Computed values

* Re2Bi4O13 (P-1): r2SCAN+rVV10 net moment 0.00 μB per atom
* Pd2MgNa (P4/mmm): DFT (PBEsol) resistivity at 300 K 2.9 μΩ cm
* Nb3Ta2 (I4/mmm): DFT (r2SCAN) volume 18.0 Å³ per atom
* SnHfSrRaO6 (Pmmm): hybrid DFT (HSE06) net moment 0.00 μB per atom
* Sc3Ru3SiAs2 (P-62m): DFT (r2SCAN) resistivity at 300 K 20.4 μΩ cm
* CsRbNa2O4 (P-3m1): DFT (r2SCAN) energy of formation -1.15 eV per atom
* Y2Se3Br (Cmcm): hybrid DFT (HSE06) computed band gap 0.00 eV
* NiP4 (P21): DFT (r2SCAN) energy of formation -0.06 eV per atom
* TlSmO2 (R-3m): DD-RSH-CAM (remark: 4f levels left out) computed band gap 2.97 eV
* CaPtSn (Pnma): r2SCAN+rVV10 density 8.87 g/cm³, energy above competing phases -84 meV/atom, cohesive energy 4.93 eV/atom, states at Fermi level 0.38 per eV per atom
* HgAs2 (P-3m1): r2SCAN+D4 net moment 0.00 μB per atom
* CuPSe3 (P-31m): DFT (r2SCAN) (remark: the magnetic order is undecided) net moment 0.00 μB per atom
* NiSi4P3 (Pmm2): DFT (r2SCAN) net moment 0.00 μB per atom
* AcBr2F (P63/mmc): r2SCAN+rVV10 net moment 0.00 μB per atom
* NaAs4O6Br (C2/m): r2SCAN+rVV10 (remark: without LO-TO splitting) top optical phonon 807 cm⁻¹
* Nb2BaO6 (P-3c1): DFT (r2SCAN) volume 15.7 Å³ per atom [measured: Nb2BaO6 (P21/c): volume 13.86 Å³/atom (diffraction)]